Computed values

1. Al2SbBr in P-6m2, No. 187: rev-vdW-DF2 density 3.614 g/cm³, mean distance to the nearest neighbour 2.706 Å, lattice constant a 3.634 Å, lattice constant c 20.54 Å, mean distance from the Al site to its first shell of neighbours 2.726 Å
2. titanium orthosilicate (TiSiO4) in P2_1, No. 4: DFT (PBE) density 2.021 g/cm³, mean distance to the nearest neighbour 1.697 Å, lattice constant a 5.676 Å, lattice constant b 5.264 Å, lattice constant c 7.697 Å, β of the conventional cell 90.02 °
3. Zr2Cr2WRe in C2/m, No. 12: DFT (PBEsol) density 11.26 g/cm³, mean distance to the nearest neighbour 2.710 Å, lattice constant a 8.926 Å, lattice constant b 5.114 Å, lattice constant c 5.215 Å, β of the conventional cell 125.6 °
4. PbGeCS in P3m1, No. 156: rev-vdW-DF2 density 7.078 g/cm³, mean distance to the nearest neighbour 2.164 Å, lattice constant a 3.242 Å, lattice constant c 8.346 Å, mean distance from the S site to its first shell of neighbours 2.304 Å
5. Li2BiNbO6 in R-3, No. 148: DFT (PBE) density 5.910 g/cm³, mean distance to the nearest neighbour 1.987 Å, lattice constant a 5.266 Å, lattice constant c 14.45 Å, mean distance from the Bi site to its 6 nearest neighbours 2.133 Å
6. PbAl2ZrO6 in R32, No. 155: DFT (PBEsol) density 7.148 g/cm³, mean distance to the nearest neighbour 1.971 Å, lattice constant a 5.294 Å, lattice constant c 12.87 Å, mean distance from the Pb site to its 12 nearest neighbours 2.672 Å
7. RhCo6Ni5 in P3m1, No. 156: DFT (PBE) density 9.205 g/cm³, mean distance to the nearest neighbour 2.472 Å, lattice constant a 2.531 Å, lattice constant c 24.38 Å, mean distance from the Rh site to its 12 nearest neighbours 2.575 Å
8. Pb3SnO in Pm-3m: DFT (PBEsol) density 10.05 g/cm³, mean distance to the nearest neighbour 2.706 Å, lattice constant a 4.999 Å, mean distance from the Pb site to its 2 nearest neighbours 2.499 Å
9. Ga3Al2Sb4As in R3m, No. 160: DFT (PBE) density 4.754 g/cm³, mean distance to the nearest neighbour 2.627 Å, lattice constant a 4.339 Å, lattice constant c 53.03 Å, mean distance from the Sb site to its 4 nearest neighbours 2.675 Å
10. PdCo2 in I4/mcm: DFT (PBEsol) density 9.459 g/cm³, mean distance to the nearest neighbour 2.256 Å, lattice constant a 5.619 Å, lattice constant c 4.988 Å, mean distance from the Pd site to its 10 nearest neighbours 2.514 Å
11. C in Fd-3m, +2.4% biaxial strain in the (001) plane: DFT (PBEsol) density 3.419 g/cm³, mean distance to the nearest neighbour 1.559 Å, shortest distance from C to its first shell of neighbours 1.559 Å, longest distance from C to its first shell of neighbours 1.559 Å, strain normal to the (001) plane -0.623 % [measured: unstrained C (diamond, Fd-3m): density = 3.51 g/cm³ (298 K, type I)]
12. MoVS3Te in Pmn2_1, No. 31: PBE+D3(BJ) density 5.532 g/cm³, mean distance to the nearest neighbour 2.413 Å, lattice constant a 3.235 Å, lattice constant b 5.583 Å, lattice constant c 12.32 Å, mean distance from the Mo site to its 4 nearest neighbours 2.382 Å
13. antimony trioxide (Sb2O3) in P4_2/mcm, No. 132: r2SCAN meta-GGA density 6.609 g/cm³, mean distance to the nearest neighbour 2.267 Å, lattice constant a 5.225 Å, lattice constant c 5.365 Å, mean distance from the Sb site to its 6 nearest neighbours 2.274 Å [measured: Sb2O3 (phase not stated): density = 5.5 g/cm³ (specific gravity, commercial pigment or extender grade)]
14. HfZrO4 in Cmmm: DFT (PBEsol) density 7.368 g/cm³, mean distance to the nearest neighbour 2.080 Å, lattice constant a 6.827 Å, lattice constant b 6.842 Å, lattice constant c 3.220 Å, shortest distance from Zr to another atom 2.094 Å
15. orthorhombic potassium niobate, initial structure: Pm: DFT (PBEsol) density 4.668 g/cm³, mean distance to the nearest neighbour 2.075 Å, lattice constant a 3.960 Å, lattice constant b 5.678 Å, lattice constant c 5.696 Å, shortest distance from Nb to another atom 1.884 Å [measured: density = 4.64 g/cm³ (rhombic), a = 3.973 Å (orthorhombic perovskite, ceramic, 300 K, powder XRD, on the paper's own axes)]
16. NbSnSe3Te in P3m1, No. 156: rVV10 density 6.149 g/cm³, mean distance to the nearest neighbour 2.769 Å, lattice constant a 3.760 Å, lattice constant c 12.71 Å, mean distance from the Sn site to its 6 nearest neighbours 2.807 Å
17. MgCu4O5 in R-3m, No. 166: DFT (PBE) density 6.194 g/cm³, mean distance to the nearest neighbour 2.118 Å, lattice constant a 3.014 Å, lattice constant c 36.66 Å, mean distance from the Cu site to its 6 nearest neighbours 2.132 Å
18. Ge2ZrNbO6 in Pmm2, No. 25: DFT (PBEsol) density 5.258 g/cm³, mean distance to the nearest neighbour 1.987 Å, lattice constant a 3.966 Å, lattice constant b 7.977 Å, lattice constant c 4.246 Å, mean distance from the Nb site to its 3 nearest neighbours 1.948 Å
19. YRu3Si2 in P6/mmm: DFT (PBEsol) density 7.876 g/cm³, mean distance to the nearest neighbour 2.534 Å, lattice constant a 5.487 Å, lattice constant c 3.625 Å, mean distance from the Si site to its 6 nearest neighbours 2.407 Å
20. silicon carbide (SiC) in P-6m2, No. 187: DFT (PBE) density 3.005 g/cm³, mean distance to the nearest neighbour 1.768 Å, lattice constant a 3.084 Å, lattice constant c 5.379 Å, mean distance from the C site to its 4 nearest neighbours 1.837 Å [measured: SiC (phase not stated): density = 3.2 g/cm³ (fibre)]
21. GaBP2 in P-3m1, No. 164: r2SCAN meta-GGA density 4.080 g/cm³, mean distance to the nearest neighbour 2.194 Å, lattice constant a 3.224 Å, lattice constant c 12.88 Å, mean distance from the Ga site to its 6 nearest neighbours 2.544 Å
22. Pd5NiSi3 in Amm2, No. 38: DFT (PBEsol) density 9.248 g/cm³, mean distance to the nearest neighbour 2.425 Å, lattice constant a 3.307 Å, lattice constant b 11.28 Å, lattice constant c 6.500 Å, mean distance from the Pd site to its first shell of neighbours 2.630 Å
23. RbNaCuBr4 in I-4m2, No. 119: DFT (PBEsol) density 3.296 g/cm³, mean distance to the nearest neighbour 2.616 Å, lattice constant a 7.442 Å, lattice constant c 8.946 Å, mean distance from the Na site to its 4 nearest neighbours 2.864 Å
24. Mo2Ir in Fm-3m, No. 225: DFT-LDA density 12.17 g/cm³, mean distance to the nearest neighbour 2.572 Å, lattice constant a 5.940 Å, mean distance from the Ir site to its 8 nearest neighbours 2.572 Å